{"formula": "ReSeS", "sg": "P-1, #2", "xc": "vdW-DF3-opt2", "computed energy gap [eV]": 1.13, "measured": "ReSeS (alloy, P-1): optical gap = 1.39 eV (exciton peak in optical absorption)"}
{"formula": "Cs3TaS4", "sg": "Pnma, #62", "xc": "DFT-HSE06", "computed energy gap [eV]": 3.95}
{"formula": "ErW2B2", "sg": "C2/c, #15", "xc": "DFT-PBE", "remark": "4f levels left out", "computed energy gap [eV]": 0.00}
{"formula": "Ti4Ni3", "sg": "P6/mmm, #191", "xc": "DFT-r2SCAN", "computed energy gap [eV]": 0.00}
{"formula": "CeMnC", "sg": "P4_2/mmc, #131", "xc": "DFT-r2SCAN", "computed energy gap [eV]": 0.00}
{"formula": "Cs2KAs", "sg": "F-43m, #216", "xc": "r²SCAN+rVV10", "computed energy gap [eV]": 1.40}
{"formula": "LiScO2", "sg": "I4_1/amd, #141", "xc": "DFT-HSE06", "computed energy gap [eV]": 5.74}
{"formula": "Cs2LiGaF6", "sg": "P-3m1", "xc": "DFT-HSE06", "computed energy gap [eV]": 8.81}
{"formula": "K4Sb3AsO12", "sg": "R-3m, #166", "xc": "DFT-r2SCAN", "computed energy gap [eV]": 1.63}
{"formula": "K2SiN2", "sg": "Ibam, #72", "xc": "DFT-HSE06", "computed energy gap [eV]": 3.06}
{"formula": "BAsO3", "sg": "P2_13, #198", "xc": "DFT-r2SCAN", "computed energy gap [eV]": 5.50}
{"formula": "Cs3LiSn4", "sg": "Cmcm, #63", "xc": "DFT-r2SCAN", "computed energy gap [eV]": 0.90}
{"formula": "Li5CuTe3", "sg": "P3m1, #156", "xc": "DD-r²SCANH with spin-orbit coupling", "computed energy gap [eV]": 2.85}
{"formula": "La2PtSi2", "sg": "C2/m", "xc": "DFT-PBEsol", "computed energy gap [eV]": 0.00}
{"formula": "NaU2Cl6", "sg": "P-3, #147", "xc": "r²SCAN+rVV10", "computed energy gap [eV]": 0.00}
{"formula": "ZnAlSbTe", "sg": "Pmm2, #25", "xc": "DFT-HSE06", "computed energy gap [eV]": 1.96}